compound & space group & case & theory & remark & result & expt. \\
\hline
bct C & #139 & - & PET-MAD-S 1.6+D3(BJ) (machine-learned potential) & - & volume per atom 5.9 A^3/atom & C (Fd-3m): volume 5.67 Å³/atom (293 K, diffraction) \\
monoclinic In3PAsSb(010) surface & #8 & thickness t = 8.7 Å & DFT (PBEsol) & - & calculated electronic band gap 0.99 eV & - \\
B31 NiSi(100) surface & - & thickness t = 7.7 Å & WC & doubtful & electronic density of states near the Fermi level (within about 0.2 eV) 0.567 states/eV per atom & - \\
orthorhombic platinum nickel silicide PtNiSi2(010) surface & #26 & thickness t = 11.7 Å & DFT (LDA) & doubtful: it includes the strain energy of another functional's geometry & surface energy per unit area 2.42 J/m^2 & - \\
Ga2AlPAs2 & P3m1 & - & DFT (PBEsol) & - & volume per atom 21.9 A^3/atom & - \\
GeSn3Si2N8 & Pm & - & PET-OMAD-S (machine-learned potential) & - & bulk modulus 145 GPa & - \\
hexagonal SnSSe & #186 & antimony substitutional on selenium, (0001) biaxial strain ε_∥ = +1.6% (ordered-cell indexing), 1 of 8 sublattice sites & PBE+D3(BJ) & - & lattice parameter a 3.814 Å; lattice parameter c 11.39 Å; ⟨d⟩ from the doped site to its 3 NNs 2.697 Å; volume change per atom -1.289 % & - \\
orthorhombic tantalum niobium oxide TaNbO5 & #26 & - & DFT (PBE) & doubtful: it includes the strain energy of another functional's geometry & formation energy -2.68 eV atom⁻¹ & - \\
HfZrSi2 & - & (001) film, about 12 Å thick (on the ordered crystal's own axes), with Ti for the outermost Zr & DFT (PBEsol) & - & electronic density of states near the Fermi level (within about 0.2 eV) 0.612 states/eV per atom & - \\
zinc-blende InSb(110) surface & #216 & thickness t = 13.8 Å & DFT (r2SCAN) & - & electron affinity χ 3.95 eV & electron affinity 4.59 eV (single crystal, (110) face, photoelectric threshold minus gap) \\
rhombohedral CrCl3 & R-3 & sheet, 2 layers & r2SCAN+rVV10 & doubtful & average electron effective mass 5.37 m_e & - \\
TaWS2Se2 & P3m1 & Sb substituting for Se (site 1 of 4), 1 in 12 & PET-OMat-S (machine-learned potential) & doubtful: it includes the strain energy of another functional's geometry & ΔE_sub 2.02 eV & - \\
tetragonal tungsten molybdenum oxide W3MoO12 & #75 & nitrogen substitutional on oxygen (site 4 of 6), N doping level: 8.33% & DFT (PBEsol) & - & total spin magnetic moment of the cell 1 Bohr magnetons; largest local spin magnetic moment μ_spin 0.392 Bohr magnetons & - \\
YBiTe3 & R3m & sheet, 1 layer & SevenNet-0+D3(BJ) (machine-learned potential) & - & formation energy -0.74 eV atom⁻¹ & - \\
rhombohedral yttrium scandium nitride YSc4N5 & #166 & carbon substitutional on nitrogen (site 3 of 3), C doping level: 20% & vdW-DF & - & calculated energy gap between occupied and unoccupied states 0.000 eV & - \\
tetragonal cesium cadmium fluoride Cs2CdF4 & #139 & - & DFT (PBE) & - & formation energy -2.53 eV atom⁻¹ & - \\
2H-PbI2 & P-3m1 & sheet, 3 layers & PBE0@PBE & - & calculated electronic band gap 3.75 eV & bulk PbI2 (hexagonal, P-3m1): band gap 2.32 eV (298 K) \\
CsCl-type MnZn & - & cadmium substitutional on zinc, on 1 of 16 sublattice sites & optB86b-vdW & doubtful: it includes the strain energy of another functional's geometry & ΔE_sub 0.78 eV & - \\
hexagonal Ca-Ga compound CaGa2(11-20) surface & #194 & thickness t = 4.5 Å & PET-OMat-S (machine-learned potential) & - & surface energy per unit area 0.84 J/m^2 & - \\
indium gallium selenide In5GaSe6 & - & two-dimensional (2D) nanosheet & DFT (PBEsol) & doubtful & electron affinity χ 4.28 eV & - \\
H4PF & P63mc & neutral F vacancy, 36-atom cell & DFT (PBE) & - & total spin magnetic moment of the cell 1 Bohr magnetons; largest local spin magnetic moment μ_spin 0.166 Bohr magnetons & - \\
ZrSn3S8 & R-3m & neutral S vacancy (next to 3 Sn), 24-atom cell, from the pure elements & DFT (LDA) & doubtful: it includes the strain energy of another functional's geometry & E_f 1.34 eV & - \\
rhombohedral Ga2TeS & #160 & two-dimensional (2D) nanosheet, 2L & rev-vdW-DF2 & doubtful & E_vac − E_VBM 5.69 eV & - \\
V & Im-3m & (110) surface, 12.7 Å film & DFT (PBE) & - & surface energy per unit area 2.37 J/m^2 & V (bcc, Im-3m): mean surface energy 2.5 J/m² \\
rhombohedral indium gallium aluminum phosphide In2Ga2AlP5(11-20) surface & #160 & thickness t = 6.0 Å & DFT (PBE) & - & surface energy per unit area 0.69 J/m^2 & - \\
trigonal MgSiN2(11-20) surface & #156 & thickness t = 6.2 Å & PBE0@PBE & - & electron affinity χ 2.42 eV & - \\
GeO2 & - & (001) thin film, ~7 Å thick & DFT (PBEsol) & - & lattice parameter a 6.272 Å; lattice parameter b 6.272 Å; mean nearest-neighbour distance 1.833 Å; distance between the outermost atomic planes 6.103 Å & - \\
Ga2Al3As5 & Cm & - & DFT (r2SCAN) & - & lattice parameter a 6.951 Å; lattice parameter b 4.013 Å; lattice parameter c 16.54 Å & - \\
orthorhombic tantalum molybdenum carbide Ta3Mo2C5 & #71 & - & DFT (r2SCAN) & - & calculated electronic band gap 0.00 eV & - \\
HfWN2 & P-6m2 & neutral Hf-on-W antisite, 36-atom cell & DFT (PBE) & - & mean outward displacement of first-shell atoms from the defect site 0.062 Å; maximum atomic displacement in the host lattice 0.063 Å & - \\
rhombohedral titanium gallium chloride TiGaCl6 & #146 & - & hybrid DFT (HSE06) & - & calculated electronic band gap 2.10 eV & - \\
PbSi3C3Sn & - & two-dimensional (2D) nanosheet & vdW-DF & doubtful & vacuum work function 4.49 eV & - \\